Q: What does DFT-PBE give for TaNbC in P2/m, #10?
A: The calculated band gap is 0.00 eV.

Q: What does DFT-PBEsol give for FePdNi in Imm2, #44?
A: The longest distance from Fe to its first shell of neighbours is 2.791 Å.

In experiments on unstrained YTiGe (P4/nmm), a = 4.034, c = 7.6 Å (powder X-ray diffraction).
Task: estimate the DFT-PBEsol result for YTiGe in P4/nmm, #129 (biaxially strained by -2.4% in the (001) plane).
Answer: lattice constant a 3.915 Å, lattice constant c 7.709 Å, density 5.886 g/cm³, mean distance to the nearest neighbour 2.768 Å, shortest distance from Ge to its first shell of neighbours 2.714 Å and longest distance from Ge to its first shell of neighbours 3.168 Å

Task: estimate the SevenNet-0 (machine-learned potential) result for YBi$_2$ in Cmce, #64.
Answer: elastic Debye temperature 127.7 K

Q: What does DFT (LDA) give for Zn$_4$SbB$_3$O$_{10}$ in Cm, #8 (+3% strain along [100], no Poisson relaxation)?
A: The calculated smallest direct gap is 2.833 eV.

Task: estimate the DFT-PBEsol result for ReMn$_2$Si in Fm$\bar{3}$m, #225.
Answer: lowest optical phonon at the zone centre (negative if imaginary) 169.3 cm⁻¹

Task: estimate the DFT (r2SCAN) result for Rb$_2$AgFeF$_6$ in I4/mmm, #139.
Answer: largest spin moment on one atom 4.250 μB

Task: estimate the DFT-PBEsol result for Ba$_3$WO$_6$ in R$\bar{3}$, #148 (biaxially strained by +0.8% in the (0001) plane) (remark: doubtful).
Answer: hole mass (harmonic mean over directions) 4.108 m_e

Task: estimate the Tersoff (force field) result for GeSi$_3$ in Cm, #8 (+2% axial strain in the [001] direction).
Answer: energy relative to the unstrained cell 2.480 meV/atom and uniaxial stress, positive in tension 1.755 GPa

Measurements on Si0.5Ge0.5 (alloy, amorphous) find an optical gap of 1.45 eV (film, hydrogenated a-Si,Ge:H, about 50 at.% Ge, glow discharge, Tauc plot).
Q: What does GW (G₀W₀@PBE) give for SiGe in P$\bar{6}$m2, #187?
A: The calculated band gap is 0.83 eV.

Q: What does DFT-PBE give for NaO in Pm$\bar{3}$m, #221?
A: The calculated band gap is 0.00 eV.

Task: estimate the CHGNet 0.3.0 (machine-learned potential) result for CdZn3S2Te2 in P-4m2 (+1.6% biaxial strain in the (001) plane) (remark: doubtful: it relaxed to a cell whose proportions differ from the given one's by over 8%).
Answer: energy relative to the unstrained cell 1.045 meV/atom and mean in-plane stress, positive in tension 0.359 GPa

Q: What does DFT (r2SCAN) give for PbSb$_2$O$_6$ in R$\bar{3}$m, #166?
A: The calculated smallest direct gap is 2.963 eV.

Q: What does GW (G₀W₀@PBEsol) give for BaPbZr$_2$O$_6$ in Pmm2, #25?
A: The calculated band gap is 4.32 eV.

Task: estimate the MS2 result for SrO in P4/nmm, #129 (remark: doubtful: it includes the strain energy of another functional's geometry).
Answer: energy relative to the P63/mmc structure 195.3 meV/atom

Q: What does HSE06@PBE give for K$_2$SnBr$_6$ in P2$_1$/c, #14?
A: The calculated band gap is 2.84 eV.